Pd₂HfAl (space group P6₃/mmc, #194), nonmagnetic calculation by DFT (r2SCAN) => volume 16.7 A^3/atom
Ba₃PdO (space group R3̄c, #167) by r²SCAN+rVV10 => ρ_calc 6.05 g/cm^3, decomposition energy (negative if stable) 53 meV atom⁻¹, cohesive energy Ec 4.12 eV/atom, total DOS at the Fermi energy 0.70 per eV per atom
Hf4Ni5Sn4 (space group P-43m) by DFT (r2SCAN) => formation enthalpy -0.58 eV/atom
LaNi2Si2 (space group I4/mmm), (112) surface, no spin by DFT (r2SCAN) => vacuum work function 3.83 eV
AuBe5-type ZrNi₅ (space group F4̄3m, #216) by DFT (PBE) => volume 12.6 A^3/atom
AlTaO₄ (space group P2/c, #13) by DFT (r2SCAN) => bulk elastic modulus 231 GPa
LiGaSi₂N₄ (101) (space group Pm, #6) by DFT (r2SCAN) (remark: may be polar) => surface formation energy 2.08 J m⁻²
LiCuNb₂S₄ (0001) (space group R3̄m, #166), alt. termination by DFT (r2SCAN) (remark: may be polar) => surface formation energy 1.26 J m⁻²
Ni3Be (space group Pm-3m) by DFT (PBE) => formation enthalpy -0.16 eV/atom
Si(001) surface with 1 Si removed and 1 Cl and 2 F introduced (configuration 230415) by DFT (r2SCAN) => total energy change from the initial state -0.66 eV
rock salt ThC by r²SCAN+rVV10 => B 141 GPa, G 79 GPa, Young modulus 200 GPa; vs observed: bulk modulus = 147 GPa (for a composition of about ThC₀.₉₅, at 300 K, by x-ray diffraction under pressure, on a powder)
YZr2W3Re3 (space group P-3m1) by DFT (r2SCAN) => volume 18.4 A^3/atom
Zr3Cu5Al3 (space group P3m1) by DFT (r2SCAN) => magnetic moment per atom 0.00 μB/atom
KTl₃UO₅ (space group P2/m, #10) by DFT (PBEsol) => calculated min. direct gap 1.33 eV
ScNi₄Cu (space group P6̄m2, #187) by DFT (r2SCAN) => maximum on-site magnetic moment 0.38 μ_B, magnetization 0.19 T, abs(P(EF)) 55 %, energy advantage of parallel spin alignment over the best alternative arrangement 7 meV per magnetic atom
SiGe alloy (Ge fraction: 33%, dopant: Ga, doping level: 10^19.85/cm³, growth temperature: 900 °C) by VASP (PBEsol with hybrid band edges) (remark: in holes, at the solubility limit) => base-10 logarithm of the doping limit per cm³ 19.99
SnSe, doped with 10^17.3 cm⁻³ Na, grown at 600 °C with anion share 1 by our DFT code (r²SCAN) => log10 of the free hole concentration p in cm⁻³ 20.22, log₁₀(compensating charge density/cm⁻³) 14.67, thermodynamic supersaturation -0.665 eV
LiScF4 (space group I41/a) by DFT (r2SCAN) => ρ_calc 3.42 g/cm^3, decomposition energy (negative if stable) -9 meV atom⁻¹, cohesive energy Ec 5.42 eV/atom
Pb6SiI14 (space group R-3) by rev-vdW-DF2 => formation enthalpy -0.55 eV/atom
ZnTe doped to 10^19.7 cm⁻³ with silver, grown at 1000 °C in 10^0 bar of hydrogen with the anion chemical potential a fraction 0.9 of the way from the anion-poor to the anion-rich limit, and subsequently annealed at 700 °C by VASP (PBEsol with hybrid band edges) => log10 of the free hole concentration p in cm⁻³ 18.92, log₁₀(compensating charge density/cm⁻³) 18.91, thermodynamic supersaturation -0.111 eV
Pd₂Pb₂Ge (space group Cm, #8) by DFT (r2SCAN) => ρ_calc 10.77 g/cm^3, decomposition energy (negative if stable) 29 meV atom⁻¹, cohesive energy Ec 3.83 eV/atom, total DOS at the Fermi energy 0.42 per eV per atom
PbMg(BO₃)₂ (space group R3̄, #148), start: r²SCAN by GW (G0W0@r²SCAN) => calculated band gap 4.35 eV
CsDy(SO₄)₂ (space group P3̄m1, #164) by DFT (r2SCAN) (remark: 4f moments left out) => magnetic moment per atom 0.00 μB/atom
Cu₄Zn₂Sc₂S₇ (space group P3m1, #156) by DFT (r2SCAN) => volume 17.7 A^3/atom
Ba₂Pt (100) (space group Pnnm, #58) by DFT (PBE) => surface formation energy 0.50 J m⁻²
CaCu₅ (101̄0) (space group P6/mmm, #191) by DFT (r2SCAN) => surface formation energy 1.26 J m⁻²
LaPtAgSn₂ (space group P4/nmm, #129) by DFT (r2SCAN) => formation enthalpy -0.78 eV/atom
germanium (dopant: gallium, concentration: 10^20.22 atoms/cm³, growth temperature: 800 °C) by HSE (25% exact exchange in Si, 33% in Ge) defect energies with mass action (remark: an upper limit) => log₁₀(compensating charge density/cm⁻³) 12
Zr2PTe2 (space group P-3m1) by DFT (r2SCAN) => calculated band gap 0.00 eV
FeSi-type PtAl, H interstitial defect by DFT (r2SCAN) => binding energy of a single interstitial H atom -1.21 eV, partial atomic volume of a single added H atom 4.2 Å^3, total magnetic moment of the cell with one extra H atom relative to the pristine cell 0.00 μ_B
NiGaSi (110) (space group F4̄3m, #216), nonmagnetic calculation by DFT (r2SCAN) => vacuum work function 4.84 eV
CsZr₂P₃ (0001) (space group P3̄m1, #164) by r²SCAN+rVV10 => surface formation energy 0.56 J m⁻²